Simulation summary

Task: estimate the rVV10 result for NbOCl2Br (space group C2/m) (8 GPa).
Answer: computed E_gap 1.81 eV

Q: What does PBEsol give for Mo3Ir (space group P2/m)?
A: The ΔEf is 0.04 eV/atom.

Q: What does r2SCAN+D3(BJ) give for ScGaTe3 (space group Cmc21) (remark: without LO-TO splitting)?
A: The highest Γ-point phonon frequency is 249 cm-1.

Task: estimate the HSE06 result for Si4Ge3Sn (space group Cm) ((001)-plane biaxial strain: -3%) (remark: doubtful).
Answer: computed E_gap 0.32 eV

Task: estimate the PET-OMat-S (machine-learned potential) result for Ti4MoIr3 (space group I4/mmm).
Answer: Hill shear modulus 84.89 GPa, Young's modulus (Voigt–Reuss–Hill average) 224.4 GPa, elastic constant C11 330.0 GPa, elastic constant C12 142.2 GPa, elastic constant C13 148.4 GPa and elastic constant C33 348.8 GPa

Task: estimate the PBEsol result for AgZn2AlS2O2 (space group Fmm2).
Answer: bulk elastic modulus 93 GPa

Q: What does PET-OMat-S (machine-learned potential) give for Cu3Co4Ge2 (space group P-3m1)?
A: The volume is 11.6 Å3/atom.

Task: estimate the HISS result for Sb2Te2Se (space group Immm).
Answer: computed E_gap 0.00 eV
When Sb2Te2Se (alloy, R-3m) is measured, the band gap is 0.42 eV (98 K, FTIR).

Q: What does PET-OMAD-S (machine-learned potential) give for Nb2B (space group R-3m) (at the lattice parameters of Zr2B) (remark: without LO-TO splitting)?
A: The highest Γ-point phonon frequency is 681 cm-1.

Q: What does r2SCAN give for Pb3Si5 (space group I-42m) (at the lattice parameters of Sn3Si5)?
A: The computed E_gap is 0.28 eV.

Task: estimate the r2SCAN result for B1 indium monophosphide ((110)-plane biaxial strain: +1%) (remark: without LO-TO splitting).
Answer: highest Γ-point phonon frequency 159 cm-1
Experiment gives unstrained InP (zinc blende, F-43m) a highest zone-centre phonon of 302 cm⁻¹ (confocal micro-Raman).

Q: What does SOGGA give for β-PbO2 (space group P42/mnm) (+1.5% uniaxial strain along [100], other dimensions held)?
A: The E_strain is 1.062 meV atom⁻¹ and the axial stress under uniaxial loading (tensile positive) is 2.038 GPa.

Task: estimate the LAK result for Mg2HgO3 (space group P42/mmc) (remark: doubtful).
Answer: hole effective mass (harmonic mean over directions) 1.094 m_e

Q: What does PBEsol give for Pd2AgAu (space group P2/m)?
A: The ΔEf is -0.07 eV/atom.

Q: What does PBEsol give for NaFeTiS4 (space group Cm) (2.5 GPa) (remark: without LO-TO splitting)?
A: The highest Γ-point phonon frequency is 453 cm-1.

Task: estimate the PBEsol result for aluminium arsenide ((111)-plane biaxial strain: -1%).
Answer: volume 22.6 Å3/atom
Experimentally, unstrained AlAs (F-43m) has a volume of 22.67 Å³/atom (diffraction).

Q: What does MACE-MPA-0 (machine-learned potential) give for Hf3Co6Al2In (space group Immm)?
A: The ΔEf is -0.48 eV/atom.

Task: estimate the HSE06 result for Rb2LiIrCl6 (space group I4/m) (remark: doubtful).
Answer: computed E_gap 3.00 eV

Task: estimate the PBEsol result for Nb2Al3 (space group P4/m) (at the lattice parameters of Zr2Al3).
Answer: phonon-induced electrical resistivity parallel to the basal plane at 300 K 57.17 μΩ cm, ρc (phonon-limited, 300 K) 45.86 μΩ cm, e-ph coupling constant 0.630 and electronic mean free path at T = 300 K 3.088 nm

Task: estimate the r2SCAN+D4 result for As4O2SeS3 (space group P1).
Answer: computed E_gap 1.19 eV

Task: estimate the PET-OMat-S (machine-learned potential) result for BeCd2S3 (space group P3m1).
Answer: volume 22.0 Å3/atom

Q: What does HSE06 give for thorium nitride bromide (space group P4/nmm) ((001)-plane biaxial strain: -1.5%) (remark: doubtful: it relaxed to a cell whose proportions differ from the given one's by over 8%)?
A: The computed lowest direct bandgap is 4.121 eV, the E_strain is 5.951 meV atom⁻¹ and the mean in-plane stress (negative in compression) is -2.642 GPa.

Q: What does r2SCAN give for HfCrSi2C4 (space group P3m1)?
A: The computed E_gap is 0.28 eV.

Task: estimate the r2SCAN result for kesterite CZGeS (space group I-4).
Answer: volume 18.5 Å3/atom